A15 Nb3Os, [001] axis strained uniaxially by +2%
functional: DFT (PBE)
density: 11.23 g/cm³
mean distance to the nearest neighbour: 2.658 Å
shortest distance from Os to its first shell of neighbours: 2.870 Å
longest distance from Os to its first shell of neighbours: 2.927 Å
mean transverse strain: -0.438 %
measured: unstrained Nb3Os (Pm-3n): density 11.59 g/cm³

RuCoIr2Si8 [P2/m]
functional: DFT-LDA
mean distance from the Ir site to its 8 nearest neighbours: 2.441 Å

LaTi2TaO8 [I-4m2]
functional: SevenNet-l3i5 (machine-learned potential)
shear modulus (Hill average): 27.97 GPa
Young's modulus (Hill average): 79.14 GPa
elastic constant C11: 262.7 GPa
elastic constant C12: 70.04 GPa
elastic constant C13: 103.5 GPa
elastic constant C33: 331.4 GPa

Sb3AlN3As [P3m1]
functional: PBEsol+D3
remark: doubtful
density of states within about 0.2 eV of the Fermi level: 0.285 states/eV per atom

AgCu5Sn2 [Pm], +1% biaxial strain in the (001) plane
functional: DFT-LDA
longest distance from Sn to its first shell of neighbours: 2.946 Å
strain normal to the (001) plane: -1.314 %

Sn3PbSi [R3m]
functional: vdW-DF-cx
formation energy: 0.21 eV per atom

CdSnO2 [P4mm]
functional: SevenNet-l3i5 (machine-learned potential)
remark: doubtful: it includes the strain energy of another functional's geometry
formation energy: -0.99 eV per atom

ordered Sn0.5Ge0.5 [Imm2]
functional: GFN1-xTB (tight binding)
volume: 28.5 Å³ per atom

Cs2PtCl3I3 [R3m]
functional: HSE06@PBE
calculated band gap: 2.04 eV

Ti [Fm-3m]
functional: DFT (PBEsol)
volume: 16.6 Å³ per atom
measured: Ti (P63/mmc): volume 17.66 Å³/atom (diffraction)

CrVO4 [Pmn21]
functional: DFT (PBEsol)
net magnetic moment: 0.50 μB per atom

alpha-GeTe [R3m], +1.5% biaxial strain in the (0001) plane
functional: PET-OMat-S (machine-learned potential)
lowest optical phonon at the zone centre (negative if imaginary): 85.65 cm⁻¹

Si2CO6 [C2]
functional: DFT (PBE)
hole mass (harmonic mean over directions): 2.659 m_e

PtZn [P6_3/mmc], in the unit cell of PtSn
functional: DFT (PBEsol)
mean distance to the nearest neighbour: 2.731 Å
mean distance from the Zn site to its 6 nearest neighbours: 2.743 Å

Mo2S2SeTe [P3m1], -3% biaxial strain in the (0001) plane
functional: PBE+D3(BJ)
remark: without LO-TO splitting
highest zone-center phonon frequency: 440 cm⁻¹

SrPbRu2O6 [I-42m]
functional: MACE-MPA-0 (machine-learned potential)
remark: without LO-TO splitting
highest zone-center phonon frequency: 557 cm⁻¹

In3AlP2As2 [Cm], -2% biaxial strain in the (001) plane
functional: DFT (PBEsol)
volume: 24.8 Å³ per atom

SnSi2Ge3 [Imm2]
functional: DFT (r2SCAN)
hole mass (harmonic mean over directions): 0.114 m_e

Pb2HfTiO6 [Pmm2]
functional: SevenNet-l3i5 (machine-learned potential)
formation energy: -2.44 eV per atom

TiMo2CrB4 [Amm2], biaxially strained by +2% in the (100) plane, cell otherwise fixed
functional: DFT (PBE)
mean distance to the nearest neighbour: 2.062 Å
shortest distance from Mo to its first shell of neighbours: 2.308 Å
longest distance from Mo to its first shell of neighbours: 2.477 Å

CsKPtCl3Br3 [R3m]
functional: DFT (r2SCAN)
calculated smallest direct gap: 1.867 eV

ZrTi3O8 [C222]
functional: MACE-MPA-0 (machine-learned potential)
volume: 12.6 Å³ per atom

face-centered cubic Pd
functional: DFT (PBE)
density of states within about 0.2 eV of the Fermi level: 2.264 states/eV per atom
mean Fermi velocity: 2.740 10⁵ m/s
Drude plasma energy (mean over directions): 7.003 eV
resistivity times mean free path, ρλ (mean over directions): 4.354 10⁻¹⁶ Ω m²
measured: plasma energy 6.5 eV (crystalline, Drude fit)

PbRu2SnO6 [P4/mmm]
functional: DFT (PBEsol)
spin polarisation near the Fermi level: -4.37 %